First-principles data

Q: What does PBE+U give for Li2FeO3 (C2/m)?
A: The magnetic moment is 0.7 μB/atom.

Q: What does PBE give for HfTiO4 (#65)?
A: The theoretical band gap is 2.2 eV.
When HfTiO4 (orthorhombic, Pbcn) is measured, the optical gap is 3.42 eV (film, as deposited, indirect allowed transition, XPS Hf:Ti 0.48:0.52, optical absorption).

Q: What does rev-vdW-DF2 give for Ge2SSe (#123)?
A: The elastic Debye temperature is 367.1 K.

Task: estimate the PET-OMat-S (machine-learned potential) result for LiBeAs (P4/nmm) (+1% uniaxial strain along [100]).
Answer: volume 15 Å³/atom
Experimentally, unstrained LiBeAs (P4/nmm) has a volume of 14.57 Å³/atom (diffraction).

Q: What does PBEsol give for RuW2NbO8 (Cmmm) (at 3 GPa)?
A: The longest distance from Ru to its first shell of neighbours is 2.039 Å and the change in volume is -1.047 %.

Task: estimate the PBE result for NaNbO3 (R3m).
Answer: volume 13 Å³/atom
In the lab, NaNbO3 (Pbcm) shows a volume of 11.88 Å³/atom (diffraction).

Q: What does MACE-MPA-0 (machine-learned potential) give for Al2RhRu (#123) (-2% uniaxial strain along [110])?
A: The lowest optical phonon at the zone centre (negative if imaginary) is 132.8 cm⁻¹.

Task: estimate the BLYP result for CdHgS2 (P-4m2).
Answer: formation energy -0.5 eV/atom

Q: What does PET-OMAD-S (machine-learned potential) give for TiNa2O3 (#15)?
A: The volume is 11 Å³/atom.

Task: estimate the PBE result for Sn2AuSb2 (#41) (+1% biaxial strain in the (001) plane) (remark: doubtful).
Answer: density of states within about 0.2 eV of the Fermi level 0.467 states/eV per atom

Task: estimate the PET-OMat-S (machine-learned potential) result for Sn2CSi5 (Pm).
Answer: lowest optical phonon at the zone centre (negative if imaginary) 68.42 cm⁻¹

Q: What does PBEsol give for MoW2GeSi5 (#8) (+3% biaxial strain in the (100) plane)?
A: The volume is 14 Å³/atom.

Task: estimate the LDA result for ZnCdSSe (#156) (-0.5% biaxial strain in the (0001) plane).
Answer: volume 22 Å³/atom

Task: estimate the PBE result for PdPt3SiGe3 (Pm) (+1.6% biaxial strain in the (010) plane).
Answer: theoretical band gap 0.0 eV

Task: estimate the PBEsol result for β-Ti (remark: doubtful: the cell is unstable against strain in DFT).
Answer: elastic constant C11 99.80 GPa, elastic constant C12 119.3 GPa and elastic constant C44 40.26 GPa

Task: estimate the r2SCAN result for Co6Ge2Si (#174) (remark: doubtful: it includes the strain energy of another functional's geometry).
Answer: formation energy 0.0 eV/atom

Q: What does PBEsol give for MgSiN2 (#166)?
A: The energy relative to the Pna21 structure is 214.5 meV/atom.

Task: estimate the PET-MAD-S 1.6 (machine-learned potential) result for Zr3Hf2N5 (#166) (-1.5% biaxial strain in the (0001) plane).
Answer: energy relative to the unstrained cell 6.053 meV/atom and mean in-plane stress, positive in tension -5.462 GPa

Q: What does PBE+D3(BJ) give for epsilon-InSe?
A: The shear modulus (Hill average) is 14.48 GPa, the Young's modulus (Hill average) is 36.80 GPa, the elastic constant C11 is 61.99 GPa, the elastic constant C12 is 22.68 GPa and the elastic constant C13 is 13.19 GPa.

Q: What does PBE+D3(BJ) give for TaMo2WSe8 (#187)?
A: The density is 8.171 g/cm³, the mean distance to the nearest neighbour is 2.545 Å, the lattice constant a is 3.315 Å, the lattice constant c is 25.37 Å and the mean distance from the Ta site to its 6 nearest neighbours is 2.574 Å.

Q: What does GFN1-xTB (tight binding) give for SiSn (#225) (+1.5% biaxial strain in the (001) plane, other dimensions held)?
A: The lowest optical phonon at the zone centre (negative if imaginary) is 282.9 cm⁻¹.

Q: What does r2SCAN give for VTaNbC3 (P-3m1) (P-3m1 order with 33% unlike pairs)?
A: The density of states within about 0.4 eV of the Fermi level is 0.395 states/eV per atom and the energy relative to the P3m1 order is -0.656 meV/atom.

Q: What does PBEsol give for CuAlMo2 (#25) (at 8 GPa)?
A: The volume is 14 Å³/atom.

Q: What does PBEsol give for GeSi2N4 (P21/m) (+3% biaxial strain in the (001) plane, other dimensions held)?
A: The mean distance to the nearest neighbour is 1.775 Å, the shortest distance from Ge to its first shell of neighbours is 1.849 Å and the longest distance from Ge to its first shell of neighbours is 1.887 Å.